Calculated properties

Within MACE-MPA-0 (machine-learned potential), Co2Cu2NiAl5 in P-1, no. 2 is found to have an E_form of -0.46 eV atom⁻¹. Within PET-MAD-S 1.6 (machine-learned potential), Hg2SnS2Te in I4/mmm, no. 139 is found to have an E_form of -0.12 eV atom⁻¹. TaTi3SiC2 in Cmcm, no. 63 was studied in DFT-PBEsol, where its E_form equals -0.84 eV atom⁻¹. Within DFT-PBEsol, Zr3NbMg2C2 in P3m1 is found to have an E_form of -0.45 eV atom⁻¹. Pt10GaPb in Pmmm, no. 47 was studied in DFT (r2SCAN), where its E_form equals -0.16 eV atom⁻¹. Within PET-OMat-S (machine-learned potential), NiPt in Amm2 is found to have an E_form of -0.02 eV atom⁻¹. Experiment gives NiPt (P4/mmm) a formation enthalpy of -19 kJ/mol (298 K, calorimetry). Within DFT (LDA), Sc2ZnCoGa4 in Amm2, no. 38 (remark: doubtful: it includes the strain energy of another functional's geometry) is found to have an E_form of -0.57 eV atom⁻¹. Within PET-MAD-S 1.6 (machine-learned potential), Rb3NaAu2P2 in Pm, no. 6 is found to have an E_form of -0.54 eV atom⁻¹. NbMoB in Cmcm, no. 63 was studied in BLYP (remark: doubtful: it includes the strain energy of another functional's geometry), where its E_form equals -0.38 eV atom⁻¹. Within TM, MgSb4O8 in P-1 (remark: doubtful: it includes the strain energy of another functional's geometry) is found to have an E_form of -1.54 eV atom⁻¹. TaMo3Se7Te in P3m1, no. 156 was studied in optB88-vdW (remark: doubtful: it includes the strain energy of another functional's geometry), where its E_form equals -0.59 eV atom⁻¹. Within SevenNet-0 (machine-learned potential), Ag2Ge4O9 in Pca21, no. 29 is found to have an E_form of -1.29 eV atom⁻¹.